Calculated properties

TaNi4 (No. 87)
functional: DFT-PBEsol
elastic stiffness c33: 308.1 GPa
elastic stiffness c44: 125.6 GPa
Poisson's ratio (Voigt–Reuss–Hill average): 0.343
polycrystalline longitudinal elastic wave velocity vl: 5.453 km s⁻¹
transverse sound velocity vt of the polycrystalline aggregate: 2.666 km s⁻¹
θD from elastic constants: 393.5 K

GeS2 (No. 58)
functional: DFT-PBEsol
volume: 21 Å3/atom
experimental value: GeS2 (I-42d): volume 22.88 Å³/atom (diffraction)

c-BN, under +4.5% shear between [110] and [001]
functional: DFT-r2SCAN
average nearest-neighbour interatomic distance: 1.534 Å
shortest N nearest-neighbour distance: 1.534 Å
distance from nitrogen to the furthest atom in its first coordination sphere: 1.598 Å

HfPtSi (No. 216), pressurized to 10 GPa
functional: SCAN+rVV10
calculated band-gap energy: 1.7 eV

Ga2Al2AsP3 (No. 156)
functional: BLYP
volume: 22 Å3/atom

FeGa2 (No. 225)
functional: DFT-PBEsol
remark: not the ground state; doubtful
volume: 15 Å3/atom

LiRhF4 (No. 65), ε_[010] = +1.2%, uniaxial
functional: PET-MAD-S 1.6 (machine-learned potential)
volume: 11 Å3/atom

Cd2Zn3Se3TeS (No. 8)
functional: DFT-PBEsol
incompressibility: 57 GPa

Cr3Co (No. 47)
functional: DFT-PBEsol
average Fermi velocity: 3.101 10⁵ m/s

Sn4SSe2Te (P4mm)
functional: PET-MAD-S 1.6 (machine-learned potential)
volume: 29 Å3/atom

SnSi4Ge2C (Cm), -4.5% biaxial strain in the (001) plane
functional: optPBE-vdW
volume: 19 Å3/atom

MoOBr2Cl2 (No. 1)
functional: SevenNet-0+D3(BJ) (machine-learned potential)
remark: doubtful
highest phonon frequency at q = 0 for the cell used in the calculation: 771.7 cm⁻¹
mixing enthalpy with respect to I4 MoOCl4 and I4 MoOBr4: -2.937 meV/atom

AuSi (No. 71)
functional: HSEsol
volume: 18 Å3/atom

SrCuO2 (Cmcm)
functional: DFT-PBEsol
density of states within about 0.4 eV of the Fermi energy: 0.640 states/eV per atom
spin polarization around the Fermi energy: -3.45 %
highest spin magnetic moment among all atomic sites: 0.086 μB

InSb3STe3Se2 (No. 8)
functional: optB88-vdW
directionally averaged hole effective mass (harmonic mean): 0.340 mₑ

BeZnTe2 (No. 156), -0.75% isotropic strain within the (0001) plane
functional: DFT-r2SCAN
out-of-plane strain ε⊥ for the (0001) orientation: 0.309 %

orthorhombic OsB2, -1% isotropic strain within the (001) plane
functional: HSEsol
density of states within about 0.2 eV of the Fermi energy: 0.131 states/eV per atom
elastic strain energy: 4.340 meV/atom
mean in-plane stress (negative in compression): -7.964 GPa

wurtzite ZnS, ε_[1-100] = -3%, uniaxial
functional: PET-OMAD-S+D3(BJ) (machine-learned potential)
elastic strain energy: 4.969 meV/atom
uniaxial stress (+ tensile, − compressive): -2.743 GPa

Sn5GeSi3C (Cm)
functional: HSE12
calculated band-gap energy: 0.0 eV

SrGa4S7 (C2/c)
functional: DFT-PBEsol
formation enthalpy: -0.9 eV atom⁻¹

BeZn3Te4 (No. 160), under +2.25% shear between [1-100] and [0001]
functional: DFT-PBEsol
elastic strain energy: 1.001 meV/atom
tangential stress: 0.542 GPa

Sc2PdCu2 (No. 139)
functional: DFT-r2SCAN
frequency of the lowest Γ-point optical mode (negative values denote imaginary frequencies): 112.4 cm⁻¹

TaNbWZn (No. 139)
functional: DFT-PBEsol
incompressibility: 205 GPa

Ti4Ru3Al (No. 47)
functional: DFT-r2SCAN
formation enthalpy: -0.7 eV atom⁻¹

Ag2GaBSe4 (No. 82)
functional: DFT (LDA)
remark: doubtful
directionally averaged hole effective mass (harmonic mean): 0.611 mₑ

NiAuTe (No. 216), same cell size and shape as NiCuTe
functional: MACE-MPA-0 (machine-learned potential)
remark: without LO-TO splitting
highest Γ-point phonon frequency: 229 cm⁻¹

MgGa2Se2Te2 (No. 1)
functional: DD-RSH-CAM
calculated band-gap energy: 2.7 eV

In5As4Sb (I-4)
functional: MS-B86bl
remark: doubtful: it includes the strain energy of another functional's geometry
formation enthalpy: -0.2 eV atom⁻¹

cubic BaFeO3, +1.2% isotropic strain within the (111) plane
functional: PET-OMat-S (machine-learned potential)
volume: 13 Å3/atom
experimental value: unstrained BaFeO3 (R3m): volume 13.08 Å³/atom (293 K, diffraction)

CdGaAsS (R3m), +2% biaxial strain in the (0001) plane, other dimensions held
functional: DFT-r2SCAN
calculated band-gap energy: 0.8 eV

Sc2VAlN (No. 123)
functional: DFT-r2SCAN
formation enthalpy: -1.0 eV atom⁻¹

PdMn7 (No. 225)
functional: PBEsol+DMFT
highest long-lived on-site d-electron moment in the paramagnetic (PM) phase: 0.973 μB
maximum instantaneous local moment of a d shell: 2.285 μB
quasiparticle mass enhancement: 2.299